First-principles data

formula  space group  system  method  remark  result  observed
KYCo2O5  P4/mmm  -  r2SCAN linear response  -  energy width of the spin-wave dispersion from a linear-response (LR) calculation 248 meV; linear-response Curie–Weiss temperature Θ_CW -1739 K; magnon velocity from linear response 79.8 km s⁻¹  -
BaCdBi2  I4/mmm  -  r2SCAN  -  ρ_calc 8.07 g/cm3; E_hull (compound itself excluded from the hull) -13 meV atom⁻¹; crystal binding energy relative to isolated atoms 2.58 eV per atom; N(E_F) 0.15 per eV per atom  density 8.27 g/cm³ (SrZnBi2 type, single crystal, X-ray density, X-ray diffraction)
Ni3Al  Fm-3m  -  r2SCAN  -  ρ_calc 7.66 g/cm3; E_hull (compound itself excluded from the hull) 73 meV atom⁻¹; crystal binding energy relative to isolated atoms 4.74 eV per atom; N(E_F) 0.62 per eV per atom  Ni3Al (L1_2, Pm-3m): cohesive energy 4.62 eV per atom; Ni3Al (Pm-3m): density 7.5 g/cm³
TiPN3  C2/c  -  r2SCAN+rVV10  -  ρ_calc 4.11 g/cm3; E_hull (compound itself excluded from the hull) 67 meV atom⁻¹; crystal binding energy relative to isolated atoms 5.66 eV per atom  -
Hf6CoIn  P4/mmm  -  r2SCAN  -  mean atomic volume 20.6 A^3/atom  -
Rb3Co2O5  P1  -  r2SCAN+U  -  ρ_calc 3.42 g/cm3; E_hull (compound itself excluded from the hull) 51 meV atom⁻¹  -
CeAlSi  I41md  -  PBEsol  -  log₁₀(T_K/K) -1.0; probability of the Ce 4f⁰ configuration (Kondo model) 1 %; 4f hybridization strength averaged over the 3 eV below the Fermi level 68 meV  -
Ni2MnGe  Pmmn  -  r2SCAN  -  formation energy -0.29 eV per atom  -
Ba3ZnMn2O6  C2  -  a study of an altermagnet's splitting in HSE06 (with r2SCAN's k-mesh correction)  from a coarse k-mesh  mean altermagnetic spin-splitting energy calculated with the HSE06 hybrid functional 0.069 eV  -
Li3AlCrN4  I-4  -  r2SCAN  -  formation energy -0.80 eV per atom  -
CuB3S4  P21/m  -  PBE  -  net spin moment 0.00 μB/atom  -
Na2BeB2O5  Fdd2  -  r2SCAN  -  mean atomic volume 11.3 A^3/atom  Na2BeB2O5 (C2/c): volume 10.51 Å³/atom (293 K, diffraction)
Ni7Ti2O11  P-1  -  r2SCAN+U  -  calculated E_g^dir 2.91 eV  -
CsMo2Cl7  P21/m  -  r2SCAN  -  formation energy -1.47 eV per atom  -
NdCu2Ga6  P4/mmm  -  r2SCAN  -  ρ_calc 7.35 g/cm3; E_hull (compound itself excluded from the hull) 153 meV atom⁻¹; N(E_F) 0.30 per eV per atom  -
Ca2CoO4  I4/mmm  -  r2SCAN  -  ρ_calc 4.29 g/cm3; E_hull (compound itself excluded from the hull) 32 meV atom⁻¹; crystal binding energy relative to isolated atoms 5.23 eV per atom; N(E_F) 0.30 per eV per atom  -
Sr2Mn2CmO7  I4/mmm  -  r2SCAN  -  mean atomic volume 12.3 A^3/atom  -
Sb  Imma  -  r2SCAN+rVV10  -  formation energy 0.01 eV per atom  Sb (amorphous, IV explosive): formation enthalpy 2.54 kcal/mol (298 K)
AgCoS2  R-3m  start: r²SCAN  G0W0 from r2SCAN  -  lowest direct E_g^QP (G0W0 from r2SCAN) 1.32 eV; r2SCAN-based G0W0 direct–fundamental gap difference 0.23 eV  -
Sm30O44(O2)  C2/m  -  r2SCAN  -  ρ_calc 7.68 g/cm3; E_hull (compound itself excluded from the hull) 23 meV atom⁻¹  -
Co2Mn3O8  Pmn21  -  r2SCAN+U  -  calculated band gap E_g 1.53 eV  -
BaMnO4  I41/amd  -  r2SCAN  -  ρ_calc 4.06 g/cm3; crystal binding energy relative to isolated atoms 4.92 eV per atom; N(E_F) 0.719 per eV per atom  BaMnO4 (Pnma): density 4.85 g/cm³ (298 K)
BiAlO3  Cm  -  r2SCAN+rVV10  -  calculated band gap E_g 2.54 eV  -
SrNiSi3  I4mm  -  r2SCAN  -  incompressibility 97 GPa  -
c-Zr3N4  -  compare: structure  RPBE  -  volume V from the Hammer–Hansen–Nørskov functional (RPBE) 11.40 A^3/atom; formation energy computed using the RPBE functional -1.292 eV per atom  volume 10.94 Å³/atom (diffraction)
MnSi(BO3)2  R-3  double counting: following, kelvin: 600  PBEsol+DMFT at 600 K, paramagnetic  -  calculated energy gap of the paramagnetic state from dynamical mean-field theory 6.1 eV; largest persistent on-site moment along one axis in the paramagnetic DMFT solution 4.9 Bohr magnetons; maximum DMFT instantaneous local moment √⟨m_z²⟩ 4.90 Bohr magnetons  -
LaMoN3  R3c  -  DD-r2SCANH with spin-orbit coupling  -  difference between the lowest direct and fundamental band gaps (E_dir − E_g) in DD-r2SCANH 0.34 eV  -
brannerite-type MnV2O6  C2/m  -  r2SCAN+U+rVV10  -  formation energy -2.32 eV per atom  formation enthalpy -477.9 kcal/mol (powder, 298.15 K, from the elements, solution calorimetry)
Rb2Ge2O3  R-3m  -  derived from G0W0 from HSE06  -  E_g(G0W0) − E_g(HSE06) 1.13 eV  -
Li3Ti2B6  P-6m2  -  r2SCAN  -  incompressibility 75 GPa  -
Cr3F8  C2/m  -  r2SCAN+U  -  ρ_calc 3.25 g/cm3; E_hull (compound itself excluded from the hull) 28 meV atom⁻¹  -
V(PO4)Cl  C2/c  -  r2SCAN+U  -  largest atom-resolved magnetic moment 0.80 Bohr magnetons; net magnetization 0.00 T; ferromagnetic stabilization energy relative to the lowest competing magnetic order -4 meV per magnetic atom  -